DFT results

Within GGA-PBEsol, a (100)-oriented surface of titanium indium antimonide Ti$_{5}$In$_{2}$Sb (No. 139) (6.2 Å thick layer) is found to have an electronic density of states near the Fermi level (within about 0.2 eV) of 1.261 states/eV per atom.
A (110) film of intermetallic TiRuRhZn (ca. 8 Å thick, outermost rhodium exchanged for nickel) was studied in r²SCAN (remark: doubtful), where its electronic density of states near the Fermi level (within about 0.2 eV) equals 0.611 states/eV per atom.
NiSiP$_{2}$(11-20) (No. 156) (6.9 Å thick layer) was studied in LDA, where its electronic density of states near the Fermi level (within about 0.2 eV) equals 0.564 states/eV per atom.
Within optB88-vdW, Hf$_{5}$C$_{4}$N(001) (No. 87) (9.2 Å thick layer) is found to have an electronic density of states near the Fermi level (within about 0.2 eV) of 0.152 states/eV per atom.
Within GGA-PBEsol, a (10-11) film of intermetallic Fe$_{4}$Ni (thickness ≈ 8 Å, indexed as {733} in the underlying cubic cell, Cu substituted for the outermost Fe) is found to have an electronic density of states near the Fermi level (within about 0.2 eV) of 1.012 states/eV per atom, a spin polarization ratio near the Fermi energy of -42.06 % and a largest local spin magnetic moment μ$_{spin}$ of 2.766 Bohr magnetons.
intermetallic AuNi$_{3}$Sn$_{3}$(010) (No. 8) (8.0 Å thick layer) was studied in EV93, where its electronic density of states near the Fermi level (within about 0.2 eV) equals 0.640 states/eV per atom.
The (100) surface of CaAu4Cd2 (I4/mmm) (7.1 Å film) was studied in GGA-PBEsol (remark: doubtful), where its electronic density of states near the Fermi level (within about 0.2 eV) equals 0.382 states/eV per atom.
The (100) surface of CaIrNiP2 (I-4m2) (3.9 Å film) was studied in GGA-PBEsol, where its electronic density of states near the Fermi level (within about 0.2 eV) equals 0.703 states/eV per atom.
Within LDA, intermetallic VCuAl (No. 129) is found to have an electronic density of states near the Fermi level (within about 0.2 eV) of 0.557 states/eV per atom.
Within HSEsol, a (11-20)-oriented surface of yttrium zirconium boride YZrB$_{4}$ (No. 191) (4.8 Å thick layer) is found to have an electronic density of states near the Fermi level (within about 0.2 eV) of 0.206 states/eV per atom.
Experimentally, UPb3 (Pm-3m) has an ordered moment of 1.7 μB (for U, roughly). Within HSE06, L12 UPb$_{3}$ (remark: not the ground state) is found to have an electronic density of states near the Fermi level (within about 0.2 eV) of 0.507 states/eV per atom, a spin polarization ratio near the Fermi energy of 3.30 % and a largest local spin magnetic moment μ$_{spin}$ of 2.697 Bohr magnetons.
Within r2SCAN+D3(BJ), intermetallic MoRh$_{2}$(100) (No. 62) (4.7 Å thick layer) is found to have an electronic density of states near the Fermi level (within about 0.2 eV) of 1.013 states/eV per atom.
Within r²SCAN, ZrTiPdIn (P4mm) is found to have an electronic density of states near the Fermi level (within about 0.2 eV) of 0.980 states/eV per atom and an average v$_{F}$ of 2.743 10⁵ m/s.
A (110) film of YbIr (about 12 Å thick, with Pd for the outermost Ir) was studied in r2SCAN+SOC, where its electronic density of states near the Fermi level (within about 0.2 eV) equals 0.463 states/eV per atom.
The (110) surface of SrY4In5 (P4/mmm) (5.3 Å film) was studied in r²SCAN (remark: doubtful), where its electronic density of states near the Fermi level (within about 0.2 eV) equals 0.718 states/eV per atom.
The (110) surface of MgYSc4 (P4/mmm) (9.4 Å film) was studied in HSE06, where its electronic density of states near the Fermi level (within about 0.2 eV) equals 1.100 states/eV per atom.
Within HSE12, intermetallic SrMgAu$_{5}$ (No. 119) is found to have an electronic density of states near the Fermi level (within about 0.2 eV) of 0.293 states/eV per atom.
A (001)-oriented surface of nickel telluride Ni$_{8}$Te (No. 139) (3.6 Å thick layer) was studied in GGA-PBEsol, where its electronic density of states near the Fermi level (within about 0.2 eV) equals 1.541 states/eV per atom, its spin polarization ratio near the Fermi energy equals -65.43 % and its largest local spin magnetic moment μ$_{spin}$ equals 0.587 Bohr magnetons.
Within optB88-vdW, a (100) film of barium arsenide Ba$_{2}$As (~10 Å thick) is found to have an electronic density of states near the Fermi level (within about 0.2 eV) of 0.667 states/eV per atom.
Within HSE06, intermetallic NbPtPd$_{4}$(100) (No. 65) (5.9 Å thick layer) is found to have an electronic density of states near the Fermi level (within about 0.2 eV) of 0.497 states/eV per atom.
Within r²SCAN, intermetallic Lu$_{2}$Cu$_{2}$In(101) (No. 127) (9.8 Å thick layer) (remark: doubtful) is found to have an electronic density of states near the Fermi level (within about 0.2 eV) of 0.655 states/eV per atom.
A (010) film of Y2NiGe (about 8 Å thick (on the ordered crystal's own axes)) was studied in r²SCAN, where its electronic density of states near the Fermi level (within about 0.2 eV) equals 0.443 states/eV per atom.
Within HISS, intermetallic Ti$_{3}$Mo$_{3}$Al$_{2}$(10-10) (No. 155) (6.1 Å thick layer) is found to have an electronic density of states near the Fermi level (within about 0.2 eV) of 0.568 states/eV per atom.
intermetallic NbMo$_{4}$(100) (No. 87) (10.6 Å thick layer) was studied in HSE06, where its electronic density of states near the Fermi level (within about 0.2 eV) equals 0.702 states/eV per atom.
Within r²SCAN, ordered Sn$_{0.5}$Ge$_{0.25}$Si$_{0.25}$(10-10) (No. 164) (14.6 Å layer with hydrogen surface passivation) is found to have an electronic density of states near the Fermi level (within about 0.2 eV) of 0.039 states/eV per atom and an excess energy per unit surface area vs. the bulk and free H$_{2}$ molecules of 0.035 J/m^2.
intermetallic RhPd$_{2}$In$_{6}$(10-10) (No. 164) (7.8 Å thick layer) was studied in GGA-PBEsol (remark: doubtful), where its electronic density of states near the Fermi level (within about 0.2 eV) equals 0.486 states/eV per atom.
Within optB88-vdW, a (110) film of intermetallic MgIr$_{4}$ (thickness ≈ 13 Å, indexed as {210} in the underlying cubic cell, Cu substituted for the outermost Ir) is found to have an electronic density of states near the Fermi level (within about 0.2 eV) of 0.831 states/eV per atom.
V3Co7 (C2/m) was studied in GGA-PBEsol, where its electronic density of states near the Fermi level (within about 0.2 eV) equals 0.956 states/eV per atom.
ordered Hf$_{0.75}$Zr$_{0.25}$C (No. 123) was studied in r²SCAN, where its electronic density of states near the Fermi level (within about 0.2 eV) equals 0.124 states/eV per atom.
Within HSE06, the (10-11) surface of Ta6NbCo6 (R-3m) (12.6 Å film) is found to have an electronic density of states near the Fermi level (within about 0.2 eV) of 0.706 states/eV per atom.
intermetallic Au$_{3}$Al$_{2}$(100) (No. 62) (6.0 Å thick layer) was studied in LDA, where its electronic density of states near the Fermi level (within about 0.2 eV) equals 0.370 states/eV per atom.
Within r2SCAN+rVV10, the (110) surface of Co2PtNi2Al5 (P4/mmm) (6.0 Å film) is found to have an electronic density of states near the Fermi level (within about 0.2 eV) of 0.651 states/eV per atom.